MACE-MPA-0 (machine-learned potential) predicts that SrAg2Si2 (I4/mmm, #139) (at 2 GPa) has a mean atomic volume of 20.3 A^3/atom. In experiments on SrAg2Si2 (I4/mmm) at ambient pressure, the volume is 20.11 Å³/atom (diffraction).